Simulation summary

[DFT-PBE] NaCl-type SrO: volume = 17.5 Å³ per atom [observed: volume 17.01 Å³/atom (diffraction)]
[DFT-PBE] trigonal Mg2CaN2 (P-3m1, trigonal): volume = 13.4 Å³ per atom